tetragonal bismuth oxide bromide / HSE06, of the electrons alone, at long wavelengths / birefringence: 0.492 / refractive index: 2.237 [experiment: BiOBr (layered BiOBr, P4/nmm): refractive index = 2.2 (nanostructure, at 1550 nm, in the basal plane, spectral ellipsometry)]
BaHSeI (space group P6_3mc) / r2SCAN, of the electrons alone, at long wavelengths / birefringence: 0.062 / refractive index: 1.864
Zn3AlAsTe3 (space group R3m) / r2SCAN, of the electrons alone, at long wavelengths / birefringence: 0.023 / refractive index: 2.865
Cs2Bi2GeTe5 (space group R3m) / r2SCAN, of the electrons alone, at long wavelengths / birefringence: 1.240 / refractive index: 3.550
gamma-tellurium dioxide (space group P2_12_12_1) / HSE06, of the electrons alone, at long wavelengths / birefringence: 0.117 / refractive index: 2.023 [experiment: TeO2 (P41212): refractive index = 2.35; TeO2 (tellurite, Pbca): size of the birefringence = 0.35 (single crystal, at 671 nm)]
Te3O5F2 (space group P2_1) / r2SCAN, of the electrons alone, at long wavelengths / birefringence: 0.111 / refractive index: 2.077
GaPO4 (space group I-4) / r2SCAN, of the electrons alone, at long wavelengths / birefringence: 0.014 / refractive index: 1.553 [experiment: GaPO4 (quartz type, P3121): refractive index = 1.603 (at 589 nm)]
SrHgO2 (space group R-3m) / HSE06, of the electrons alone, at long wavelengths / birefringence: 0.257 / refractive index: 1.816
Pb2SnBrF5 (space group Cm) / r2SCAN, of the electrons alone, at long wavelengths / birefringence: 0.090 / refractive index: 2.034
Hg2As3Br (space group C2/c) / r2SCAN, of the electrons alone, at long wavelengths / birefringence: 0.374 / refractive index: 3.423
CuGa3P2S2 (space group P-4m2) / r2SCAN, of the electrons alone, at long wavelengths / birefringence: 0.035 / refractive index: 2.910
KLiBe2F6 (space group P4_2/nnm) / r2SCAN, of the electrons alone, at long wavelengths / birefringence: 0.004 / refractive index: 1.222
delafossite AgTaN2 / r2SCAN, of the electrons alone, at long wavelengths / birefringence: 0.381 / refractive index: 3.410
K3TaF8 (potassium octafluorotantalate) (space group P6_3mc) / HSE06, of the electrons alone, at long wavelengths / birefringence: 0.004 / refractive index: 1.422
PbHfSe3 (space group Pnma) / r2SCAN, of the electrons alone, at long wavelengths / birefringence: 0.339 / refractive index: 3.029
Tl2CdSiTe4 (space group I-42m) / r2SCAN, of the electrons alone / birefringence: 0.065 / refractive index: 3.258
Mg2Te3O8 (space group C2/c) / HSE06, of the electrons alone, at long wavelengths / birefringence: 0.239 / refractive index: 1.864
K2SnS3 (potassium trithiostannate) (space group Cmc2_1) / r2SCAN, of the electrons alone, at long wavelengths / birefringence: 0.298 / refractive index: 1.984
BaGe2 (barium digermanide) (space group Pnma) / r2SCAN, of the electrons alone, at long wavelengths / birefringence: 0.126 / refractive index: 3.467
LuThO3I (space group P4/nmm) / r2SCAN, of the electrons alone, at long wavelengths / birefringence: 0.126 / refractive index: 2.139
BaAl2Te4 (space group P4/nbm) / r2SCAN, of the electrons alone, at long wavelengths / birefringence: 0.223 / refractive index: 2.487
Bi2TeO4Br2 (space group I4/mmm) / r2SCAN, of the electrons alone, at long wavelengths / birefringence: 0.352 / refractive index: 2.580
Y2AsO3F3 (space group P-1) / r2SCAN, of the electrons alone, at long wavelengths / birefringence: 0.106 / refractive index: 1.709
LiCuZrS3 (space group Cmc2_1) / r2SCAN, of the electrons alone, at long wavelengths / birefringence: 0.783 / refractive index: 2.882
SrAg2Br4 (space group I422) / r2SCAN, of the electrons alone / birefringence: 0.091 / refractive index: 2.003
SbAsO4 (space group P2_1/m) / r2SCAN, of the electrons alone, at long wavelengths / birefringence: 0.263 / refractive index: 1.967
Rb2ZrAs2 (space group Ibam) / r2SCAN, of the electrons alone, at long wavelengths / birefringence: 1.006 / refractive index: 2.453
SrC4O4 (strontium squarate) (space group P4/m) / r2SCAN, of the electrons alone, at long wavelengths / birefringence: 0.368 / refractive index: 1.745
NaBeF3 (sodium trifluoroberyllate) (space group P-1) / r2SCAN, of the electrons alone, at long wavelengths / birefringence: 0.004 / refractive index: 1.329
SrNb2O6 (space group P-3) / HSE06, of the electrons alone, at long wavelengths / birefringence: 0.326 / refractive index: 1.929
Nb2O4(TeO3) (space group P2_12_12_1) / r2SCAN, of the electrons alone, at long wavelengths / birefringence: 0.047 / refractive index: 2.277
LiGeBO4 (space group I-4) / r2SCAN, of the electrons alone, at long wavelengths / birefringence: 0.010 / refractive index: 1.697 [experiment: refractive index = 1.6914 (at 589 nm, greatest principal value)]